First-principles data

Calculations on the TaCo<sub>2</sub>Ni(0001) surface (R-3m) (film thickness 18.5 Å) with r²SCAN yield a net moment of 0.3 μB/atom.
Calculations on Ga<sub>5</sub>PSb<sub>4</sub> (Imm2) with HSE12 yield a calculated band gap of 1.0 eV.
With HISS, we obtain for the RbScTe<sub>2</sub>(11-20) surface (R-3m) (film thickness 6.4 Å) an ionization energy of 4.6 eV.
With r²SCAN, we obtain for a substitutional S impurity at the Se site (SSe) in MnHgC<sub>4</sub>N<sub>4</sub>Se<sub>4</sub> (P1) (substituted fraction x = 1/8) a net spin moment of the cell of 10 μB and a largest spin moment on one atom of 4.116 μB.
Calculations on a substitutional Pt impurity at the Fe site (PtFe) in Fe<sub>2</sub>B (I4/mcm) (substituted fraction x = 1/16) with GGA-PBEsol yield a density of states within about 0.4 eV of the Fermi level of 0.811 states/eV per atom, a spin polarisation near the Fermi level of -11.43 %, a net spin moment of the cell of 25.95 μB and a largest spin moment on one atom of 1.908 μB.
With r²SCAN, we obtain for a substitutional Bi impurity at the Pb site (BiPb) in Sr<sub>2</sub>PbSnO<sub>6</sub> (P2<sub>1</sub>/c) (substituted fraction x = 1/4) a lattice constant a of 5.815 Å, a lattice constant b of 5.889 Å, a lattice constant c of 10.09 Å, a mean distance from the doped site to its 6 nearest neighbours of 2.177 Å and a change in volume per atom of 0.858 %.
In the lab, undoped CuGaSe2 (chalcopyrite, I-42d) shows a band gap of 1.66 eV. Calculations on O substituting for Se in chalcopyrite CuGaSe2 (I-42d) (1 in 20) with r²SCAN yield a calculated widest gap near the Fermi level of 0.514 eV and a calculated gap between filled and empty levels of 0.514 eV.
Calculations on Cd<sub>4</sub>ZnSe<sub>4</sub>S (P1) with r²SCAN yield a volume of 27 Å³/atom.
With SevenNet-0 (machine-learned potential), we obtain for the Ni<sub>7</sub>Zn<sub>3</sub>(010) surface (C2/m) (film thickness 5.4 Å) a surface energy of 1.7 J/m2.
With PBEsol+DMFT, we obtain for Mn substituting for Mo in RbMo3S3 (P63/m) (16.7% Mn) a largest lasting moment of a d shell in the paramagnet of 1.457 μB and a largest instantaneous moment of a d shell of 2.360 μB.
Calculations on a neutral Te vacancy (site 5 of 5) in Cd2Zn3Te5 (Cm) (30-atom cell, from the pure elements) with GGA-PBEsol yield a defect formation energy of 2.3 eV.
With PET-OMat-S (machine-learned potential), we obtain for Pu<sub>2</sub>ZnGa<sub>3</sub> (R-3m) a transverse speed of sound in a polycrystal of 1.805 km/s and an elastic Debye temperature of 223.1 K.
With r²SCAN, we obtain for the neutral O vacancy (VO) in Y<sub>3</sub>AlO (Pm-3m) (40 atoms per supercell) a density of states within about 0.4 eV of the Fermi level of 0.608 states/eV per atom.
When SnSSe (alloy, P-3m1) is measured, the band gap is 1.59 eV (nanostructure, diffuse reflectance). Calculations on SnSSe (P6<sub>3</sub>mc) with LAK yield a calculated band gap of 1.3 eV.
With SevenNet-0 (machine-learned potential), we obtain for ZrWCoSi<sub>2</sub> (I-4m2) an elastic constant C44 of 58.23 GPa, a Poisson's ratio (Hill average) of 0.428, a longitudinal speed of sound in a polycrystal of 5.217 km/s, a transverse speed of sound in a polycrystal of 1.846 km/s and an elastic Debye temperature of 252.5 K.
Calculations on Ti<sub>5</sub>Se<sub>8</sub> (C2/m) with r²SCAN yield a density of states within about 0.4 eV of the Fermi level of 0.656 states/eV per atom.
Experimentally, CdZn3O4 (alloy, P63mc) has a band gap of 2.46 eV (film, near-band-edge luminescence). With HSE, we obtain for CdZn<sub>3</sub>O<sub>4</sub> (I-42m) a calculated widest gap near the Fermi level of 1.885 eV and a calculated gap between filled and empty levels of 1.885 eV.
With GGA-PBEsol, we obtain for the (100) surface of BaHgAsF (P4/nmm) (4.4 Å film) an electron affinity of 3.2 eV.
Experiment gives undoped Lu2Si2O7 (C2/m) an optical gap of 7.15 eV (10 K, exciton peak in synchrotron VUV luminescence excitation). Calculations on a substitutional Rh impurity at the Lu site (RhLu) in beta-Lu<sub>2</sub>Si<sub>2</sub>O<sub>7</sub> (substituted fraction x = 1/6) with DSH yield a calculated widest gap near the Fermi level of 6.920 eV and a calculated gap between filled and empty levels of 6.920 eV.
Calculations on neutral Co on the Al site (CoAl) (next to 6 Al, 2 Co, 4 Ni and 2 Rh) in RhCoNi<sub>4</sub>Al<sub>6</sub> (Pmm2) (24 atoms per supercell) with r²SCAN yield a mean outward shift of the defect site's first shell of neighbours of -0.004 Å and a largest shift of a host atom of 0.052 Å.
With r²SCAN+SOC, we obtain for a substitutional Pd impurity at the W site (PdW) in hP12-WB<sub>2</sub> (25% Pd-doped) a density of states within about 0.4 eV of the Fermi level of 0.231 states/eV per atom.
With r²SCAN, we obtain for a substitutional Mg impurity at the Zn site (MgZn) in CdHg<sub>2</sub>ZnTe<sub>4</sub> (P-42m) (substituted fraction x = 1/4) a lattice constant a of 6.480 Å, a lattice constant c of 6.457 Å, a mean distance from the doped site to its 4 nearest neighbours of 2.798 Å and a change in volume per atom of 1.043 %.
Calculations on Ba<sub>2</sub>SrCaSeS<sub>3</sub> (Pm) with PET-MAD-S 1.6 (machine-learned potential) yield a transverse speed of sound in a polycrystal of 2.743 km/s and an elastic Debye temperature of 291.9 K.
Calculations on BaScAuSe<sub>3</sub> (P2<sub>1</sub>/m) with GGA-PBEsol yield a volume of 25 Å³/atom.